Simulation summary

Calculations on SiGe3O8 [Pmm2] with SevenNet-l3i5 (machine-learned potential) yield an average volume per atom of 9 Å3/atom.
Calculations on manganese nickel nitride [Pm-3m, No. 221] with SevenNet-l3i5 (machine-learned potential) yield an average volume per atom of 11 Å3/atom. As measured, Mn3NiN (Pm-3m) has a volume of 11.74 Å³/atom (diffraction).
With PET-OMAD-S (machine-learned potential), we obtain for Al6PN5 [P31m] an average volume per atom of 12 Å3/atom.
Calculations on MoZrHf2O8 [Amm2, No. 38] with PET-OMat-S (machine-learned potential) yield an average volume per atom of 11 Å3/atom.
With GFN1-xTB (tight binding), we obtain for WSi3C4 [P3m1, No. 156] an average volume per atom of 12 Å3/atom.
Calculations on NbWC2 [P-6m2] with r²SCAN yield an average volume per atom of 13 Å3/atom.
With MACE-MPA-0 (machine-learned potential), we obtain for spinel AlV2O4 [Fd-3m, No. 227] an average volume per atom of 11 Å3/atom. Experiment gives it a volume of 9.82 Å³/atom (diffraction).
Calculations on TiHfSrBaO6 [Pmmm, No. 47] (ε_[001] = -1%, uniaxial) with PBE+U yield an average volume per atom of 14 Å3/atom.
With GGA-PBEsol, we obtain for InGaN2 [P-4m2] an average volume per atom of 13 Å3/atom.
Calculations on VCoSi2 [P4/mmm, No. 123] with PET-OMat-S (machine-learned potential) yield an average volume per atom of 12 Å3/atom.
Calculations on Zn2SSe [R3m, No. 160] with GGA-PBEsol yield an average volume per atom of 21 Å3/atom.
Calculations on AlWZrC [P-3m1, No. 164] (P3m1 site ordering, fraction of unlike pairs = 17%) with r²SCAN yield an average volume per atom of 15 Å3/atom.
Calculations on fcc silver with GGA-PBEsol yield an average volume per atom of 17 Å3/atom. When Ag (Fm-3m) is measured, the volume is 16.87 Å³/atom (diffraction).
With GGA-PBEsol, we obtain for Al5Ni3 [P4/mmm, No. 123] an average volume per atom of 13 Å3/atom.
Calculations on Ti2ZrN3 [P2/m, No. 10] (ε_[010] = -2.4%, uniaxial) with PET-OMAD-S (machine-learned potential) yield an average volume per atom of 10 Å3/atom.
With GGA-PBEsol, we obtain for NiCoRuSi6 [I4mm, No. 107] (3 GPa) an average volume per atom of 13 Å3/atom.
With GGA-PBE, we obtain for Y4P2O3 [P-6m2, No. 187] an average volume per atom of 18 Å3/atom.
With PET-MAD-S 1.6 (machine-learned potential), we obtain for Al3CuRu4Nb2 [Amm2, No. 38] an average volume per atom of 14 Å3/atom.
With GGA-PBEsol, we obtain for Zn3TlPAs2 [P-6m2] (-1% biaxial strain in the (0001) plane) an average volume per atom of 21 Å3/atom.
Calculations on CuNiSbAs [P3m1, No. 156] with GGA-PBEsol yield an average volume per atom of 16 Å3/atom.
With GGA-PBE, we obtain for Sn2GeSiSe8 [Cmm2, No. 35] an average volume per atom of 27 Å3/atom.
With PBE+D3(BJ), we obtain for PtZrS4 [P2/c, No. 13] (2 GPa) an average volume per atom of 19 Å3/atom.
Calculations on In4Ag3Sb [Pm, No. 6] with GGA-PBEsol yield an average volume per atom of 22 Å3/atom.
With GFN1-xTB (tight binding), we obtain for In3PAs2 [I-4m2, No. 119] an average volume per atom of 28 Å3/atom.